{"formula": "AuCl", "sg": "P63mc", "xc": "r2SCAN meta-GGA", "directionally averaged hole effective mass (harmonic mean) [m₀]": 1.210}
{"formula": "beta-tungsten monoboride", "xc": "r2SCAN meta-GGA", "mass per unit volume [g/cc]": 15.58, "average nearest-neighbor distance [Å]": 2.094, "unit cell dimension a [Å]": 3.164, "length of lattice vector b [Å]": 8.465, "lattice parameter c [Å]": 3.099, "W-site bond length averaged over the 7 nearest neighbours [Å]": 2.356, "measured": "density = 16 g/cm³ (β), a = 3.135, b = 8.454, c = 3.066 Å (on the paper's own axes)"}
{"formula": "GeSi₂N₄", "sg": "P2₁/m", "case": "(001) biaxial strain, ε = -0.8%", "xc": "DFT (PBE)", "volume per atom [A^3/atom]": 11.3}
{"formula": "cotunnite-type zirconia", "sg": "Pnma", "xc": "MACE-MPA-0 (machine-learned potential)", "volume per atom [A^3/atom]": 10.6, "measured": "ZrO2 (P21/c): volume = 11.73 Å³/atom (298 K, diffraction)"}
{"formula": "SnWO5", "sg": "Pmc21", "xc": "DFT (PBEsol)", "volume per atom [A^3/atom]": 16.0}
{"formula": "tungsten molybdenum oxide W₃MoO₁₂", "sg": "P4", "xc": "PW91+U", "computed lowest direct band-gap energy E_dir [eV]": 0.688}
{"formula": "niobium vanadium carbide NbVC₂", "sg": "P4/mmm", "xc": "DFT (PBEsol)", "mass per unit volume [g/cc]": 6.962, "average nearest-neighbor distance [Å]": 2.148, "unit cell dimension a [Å]": 3.053, "lattice parameter c [Å]": 4.296, "Nb-site bond length averaged over the 6 nearest neighbours [Å]": 2.155}
{"formula": "V6O13", "sg": "C2/m", "xc": "DFT-LDA", "magnetization M [μ_B/atom]": 0.20}
{"formula": "CoZnTe2", "sg": "P3m1", "case": "+1.5% biaxial strain in the (11-20) plane", "xc": "DFT (PBEsol)", "density of states N(E) averaged over approximately EF ± 0.2 eV [states/eV per atom]": 0.678, "average electron speed at the Fermi level [10⁵ m/s]": 2.576, "spin polarization ratio near the Fermi energy [%]": -39.73, "highest spin magnetic moment among all atomic sites [μ_B]": 1.795, "E(ε) − E(0) [meV per atom]": 2.634, "average in-plane stress (tensile positive) [GPa]": 1.116}
{"formula": "NiSn intermetallic", "sg": "Pnma", "case": "uniaxial [001] strain of -0.75%", "xc": "DFT (PBEsol)", "longest Sn–X distance (X = first-shell neighbor) [Å]": 2.679, "mean lateral strain ε_lat [%]": 0.247}
{"formula": "PbSb2Te4", "sg": "R-3m", "case": "+4.5% biaxial strain in the (0001) plane, other dimensions held", "xc": "r²SCAN+rVV10", "average nearest-neighbor distance [Å]": 3.151, "minimum first-shell coordination distance d_min of Sb [Å]": 3.068, "longest Sb–X distance (X = first-shell neighbor) [Å]": 3.256}
{"formula": "anatase (titanium dioxide)", "case": "(001) biaxial strain, ε = -1%", "xc": "DFT (PBEsol)", "remark": "without LO-TO splitting", "ω_max(Γ) [cm-1]": 645, "measured": "unstrained TiO2 (anatase, I41/amd): highest zone-centre phonon = 639 cm⁻¹ (powder, Raman)"}